{"compound": "Na2Al2Se3", "space_group": "C2/m", "method": "DFT (r2SCAN)", "average volume of sodium atoms by Bader partitioning [Å^3]": 10.1, "average volume of aluminum atoms by Bader partitioning [Å^3]": 9.0, "average volume of selenium atoms by Bader partitioning [Å^3]": 41.6}
{"compound": "K2Ac2IrO7", "space_group": "R-3c", "method": "r2SCAN shifted to the HSE06 gap", "calculated optical absorption onset relative to Eg [eV]": 0.12, "photon energy hν at the 10 per micron onset of direct absorption [eV]": 2.21, "direct contribution to the absorption coefficient at 589 nm [per μm]": 1.9, "theoretical maximum power conversion efficiency of a 0.5 μm thick solar cell from direct absorption [%]": 20.8}
{"compound": "Gd3NiSi2", "space_group": "Pnma", "method": "DFT (r2SCAN)", "magnetization [T]": 1.93, "electron spin polarisation at εF [%]": 49, "measured": "net moment 3.6 μB/atom (by magnetisation measurements, on an annealed sample)"}
{"compound": "TmMo6S8", "space_group": "R-3", "method": "DFT (r2SCAN)", "incompressibility [GPa]": 98}
{"compound": "Cs3AgF5", "space_group": "P4/mbm", "method": "hybrid DFT (HSE06)", "maximum absolute local magnetic moment on Ag (atomic-sphere integration) [μB]": 0.57, "maximum absolute local magnetic moment on F (atomic-sphere integration) [μB]": 0.11}
{"compound": "C12H11BrN2O", "space_group": "P-1", "method": "r2SCAN+rVV10", "principal EFG component Vzz at the O site [×10²¹ V/m²]": 17.2, "η of the EFG at O": 0.40, "size of the O NMR quadrupolar coupling CQ [MHz]": 10.7, "highest O NQR frequency [MHz]": 3.10, "principal EFG component Vzz at the Br site [×10²¹ V/m²]": 71.3, "η of the EFG at Br": 0.13}
{"compound": "elpasolite Cs2KGaF6", "method": "DFT (r2SCAN)", "closest Ga–F contact distance [Å]": 1.91, "closest K–F contact distance [Å]": 2.58, "closest Cs–F contact distance [Å]": 3.19}
{"compound": "Ag2TeCl6", "space_group": "R-3", "method": "r2SCAN+rVV10", "me* (∥ ab) [mₑ]": 1.6, "electron effective mass along the c axis [mₑ]": 6.6}